Simulation summary

Task: estimate the DFT (r2SCAN) result for orthorhombic Mg<sub>2</sub>Cd<sub>3</sub>Se<sub>4</sub>Te (Imm2, #44).
Answer: formation energy from the elements -1.0 eV per atom

Task: estimate the N12 result for monoclinic Pb<sub>3</sub>GeSe<sub>4</sub> (C2/m, #12) (remark: doubtful: it includes the strain energy of another functional's geometry).
Answer: total energy with respect to the Pm-ordered phase -6.247 meV/atom

Q: What does DFT (r2SCAN) give for hexagonal hafnium mononitride (P6<sub>3</sub>/mmc, #194) (-2.25% uniaxial strain parallel to [0001]) (remark: doubtful)?
A: The average band velocity magnitude at E<sub>F</sub> is 5.209 10⁵ m/s.

Q: What does hybrid DFT (HSE06) give for orthorhombic USSe (Pnma, #62) (+1.5% uniaxial strain parallel to [100])?
A: The V/N is 22 Å³ per atom.

Task: estimate the DFT-PBEsol result for tetragonal La<sub>2</sub>Hf<sub>2</sub>O<sub>5</sub>Se<sub>2</sub> (I4/mmm, #139).
Answer: effective mass of electrons 0.56 mₑ

Task: estimate the r²SCAN+rVV10 result for C6H10S2 (P21/c) (+1.5% biaxial strain in the (001) plane).
Answer: calculated energy gap 3.7 eV

Task: estimate the hybrid DFT (HSE06) result for cuprite copper(I) oxide (+2.25% [110]/[001] shear strain).
Answer: effective mass of electrons 0.84 mₑ
In experiments on unstrained Cu2O (cuprite, Pn-3m), the electron mass is 0.99 m_e.

Q: What does PET-OMAD-S (machine-learned potential) give for monoclinic InAl<sub>7</sub>P<sub>2</sub>As<sub>6</sub> (Pm, #6)?
A: The lowest Γ-point phonon frequency excluding acoustic modes (imaginary reported as negative) is 47.91 cm^-1.

Task: estimate the PET-OMat-S (machine-learned potential) result for Ru3CoCu6Al2 (Cm) (remark: without LO-TO splitting).
Answer: highest Γ-point phonon frequency 327 cm^-1

Q: What does GAM give for hexagonal UCuGa (P-62m, #189) (remark: doubtful: it relaxed to a cell whose proportions differ from the given one's by over 8%)?
A: The average DOS within approximately ±0.2 eV of the Fermi level is 1.585 states/eV per atom, the spin polarization P close to the Fermi level is 66.14 % and the largest local spin magnetic moment μ<sub>spin</sub> is 2.685 μ_B.

Q: What does DFT (r2SCAN) give for tetragonal Ba<sub>5</sub>Bi<sub>2</sub>OSe (P4/mmm, #123) (with the lattice vectors of Ba<sub>5</sub>Bi<sub>2</sub>OTe)?
A: The calculated energy gap is 0.9 eV.

Q: What does DFT-PBEsol give for hexagonal NiAg<sub>3</sub> (P6<sub>3</sub>/mmc, #194)?
A: The formation energy from the elements is 0.2 eV per atom.

Q: What does PET-OMat-S (machine-learned potential) give for orthorhombic Mg<sub>3</sub>LuTe<sub>4</sub> (Cmmm, #65)?
A: The formation energy from the elements is -0.9 eV per atom.

Task: estimate the hybrid DFT (HSE06) result for PbZnTe2 (P4/mmm) (remark: doubtful: it includes the strain energy of another functional's geometry).
Answer: formation energy from the elements 0.0 eV per atom

Task: estimate the vdW-DF result for cubic CaZn<sub>7</sub>O<sub>12</sub> (Im-3, #204).
Answer: average DOS within approximately ±0.4 eV of the Fermi level 0.870 states/eV per atom

Q: What does TASK give for orthorhombic LaCoH<sub>5</sub> (Immm, #71) (under 2 GPa)?
A: The average DOS within approximately ±0.2 eV of the Fermi level is 0.083 states/eV per atom.

Task: estimate the DFT-PBEsol result for tetragonal Bi<sub>2</sub>RuFeO<sub>6</sub> (P4/mmm, #123) (under 10 GPa).
Answer: net magnetic moment μ 0.5 μ_B/atom

Task: estimate the DFT-PBEsol result for tetragonal Sr<sub>4</sub>Mg<sub>5</sub>La (P4/mmm, #123).
Answer: lowest Γ-point phonon frequency excluding acoustic modes (imaginary reported as negative) 42.05 cm^-1

Q: What does PET-OMat-S (machine-learned potential) give for trigonal MgZnMo<sub>2</sub>N<sub>4</sub> (P-3m1, #164) (-1.2% uniaxial strain parallel to [0001])?
A: The strain energy per atom is 2.463 meV/atom and the σ (uniaxial, tension positive) is -6.624 GPa.

Task: estimate the DFT (r2SCAN) result for BaMnCO3F2 (P63/m) (spins alternating (0001) planes).
Answer: a-axis lattice constant 4.915 Å, lattice parameter c 9.830 Å, mass density 4.687 g/cm3 and mean distance to the closest neighbouring atom 1.765 Å
When BaMnCO3F2 (P63/m) is measured, a = 4.912, c = 9.919 Å (diffraction).

Q: What does WC give for LuGa2Al2 (I4/mmm) (-1% biaxial strain in the (001) plane)?
A: The calculated energy gap is 0.0 eV.

Task: estimate the MVS result for tetragonal RuCoCuAl (P4mm, #99) (+3% [001]/[110] shear strain).
Answer: calculated energy gap 0.0 eV

Q: What does PET-OMat-S (machine-learned potential) give for orthorhombic Au<sub>6</sub>CdPb (Pmm2, #25) (remark: doubtful: it relaxed to a cell whose proportions differ from the given one's by over 8%)?
A: The formation energy from the elements is -0.1 eV per atom.

Task: estimate the HISS+SOC result for orthorhombic tungsten tetraboride (Immm, #71) (+1.12% [100]/[010] shear strain).
Answer: average DOS within approximately ±0.2 eV of the Fermi level 0.056 states/eV per atom, strain energy per atom 1.029 meV/atom and shear stress σ<sub>s</sub> 3.598 GPa